DFT results

- rhombohedral germanium monosulfide in R3m: HSEsol (remark: doubtful: the gap is so narrow that the bands may be crossed or inverted) theoretical smallest direct gap 0.147 eV; vs measured: GeS (Pnma): smallest direct gap 1.59 eV (single crystal, 295 K, photoreflectance)
- monoclinic ordered Ge0.75Si0.25O2 in C2/m, neutral germanium-on-silicon antisite defect (GeSi), 48-atom supercell, referenced to the pure elements: SevenNet-0 (machine-learned potential) formation energy 2.9 eV
- HgTe in F-43m: PBEsol lattice constant a 6.512 Å, density 7.892 g/cm³, mean distance to the nearest neighbour 2.820 Å, mean distance from Hg to its 4 nearest neighbours 2.820 Å; vs measured: a = 6.4 Å (zincblende (B3)), density 8.17 g/cm³
- ZrTiSi2 in P21/m, (010) surface, 7.4 Å film: BLYP work function 3.1 eV
- monoclinic TiVSe2Te2 in Pm: PBE+D3(BJ) density of states within about 0.2 eV of the Fermi level 0.552 states/eV per atom, spin polarisation near the Fermi level 40.87 %, largest spin moment on one atom 1.205 μB
- tetradymite-type Sb2SeTe2, two-dimensional crystal, 2-layer stack: rVV10 ionization energy 5.0 eV
- tetragonal Al3Sn in I4/mmm: PBE theoretical band gap 0.0 eV
- monoclinic W2MoS6 in Cm, two-dimensional crystal, 2-layer stack: rVV10 cleavage energy 0.5 J/m²
- monoclinic ordered GaAl0.5In0.5O3 in Cm, gallium-site zinc (ZnGa) (4-fold site), 1/6 substitution: HSE06+D3(BJ) theoretical widest gap near the Fermi level 2.903 eV, theoretical gap between filled and empty levels 0.489 eV, net spin moment of the cell 1 μB, largest spin moment on one atom 0.435 μB
- monoclinic tungsten sulfoselenide in C2/m: PBE+D3(BJ) theoretical smallest direct gap 1.399 eV; vs measured: WSeS (alloy, P63/mmc): optical gap 1.77 eV (1 layer, micro-photoluminescence peak)
- monoclinic Bi3AsSe6 in Cm: MACE-MPA-0+D3(BJ) (machine-learned potential) lowest optical phonon at the zone centre (negative if imaginary) 29.41 cm⁻¹
- Ti2SiGe in C2/m: PBEsol density of states within about 0.2 eV of the Fermi level 0.535 states/eV per atom, mean Fermi velocity 3.400 10⁵ m/s
- In4TeSe2S in Pm, sheet, 1 layer: PBE+D3(BJ) hole mass (harmonic mean over directions) 0.285 m_e
- gallium(II) sulfide, gallium-site indium (InGa) in a sheet, 1/18 substitution: LDA ionization energy 6.3 eV
- titanium dioxide-II, neutral titanium vacancy (VTi), 24 atoms per supercell: PBE mean outward shift of the defect site's first shell of neighbours 0.170 Å, largest shift of a host atom 0.314 Å
- Na3LiSb2Nb2O12 in R3: PBE+rVV10L (remark: doubtful: it includes the strain energy of another functional's geometry) formation energy -2.1 eV per atom